crystal, space group, system, method, atomic volume [Å³/atom], observed
rhombohedral LuGaB2O6, R-3, -, OFR2, 10, -
B2 ZrRu, Pm-3m, -, DFT-HSE06, 17, volume = 17.16 Å³/atom (diffraction)
Ti2NbAl9, P-3m1, -, PET-OMAD-S (machine-learned potential), 15, -
Ga2TeS, R3m, at 4 GPa, PET-OMat-S+D3(BJ) (machine-learned potential), 23, -
rhombohedral ordered Ga0.75Al0.25As0.5Sb0.5, R3m, +2% uniaxial strain along [1-100], DFT (LDA), 25, -
rhombohedral Mg4Se7O, R3, -, DFT-PBEsol, 21, -
Nb3Ir, Pm-3n, +1% biaxial strain in the (001) plane, AM05, 17, unstrained Nb3Ir (Pm-3n): volume = 16.89 Å³/atom (diffraction)
orthorhombic ordered Mg0.75Hg0.25O, Pmm2, -, DFT-r2SCAN, 13, -
orthorhombic AlRhNiZn, Imm2, -, DFT-r2SCAN, 13, -
In2AlN3, I-4m2, -0.75% biaxial strain in the (001) plane, r2SCAN-L, 14, -
MnSi2, P6222, -, MACE-MPA-0 (machine-learned potential), 11, -
w-BN, P63mc, +2.4% uniaxial strain along [1-100], BLYP, 6, unstrained BN (F-43m): volume = 5.91 Å³/atom (diffraction)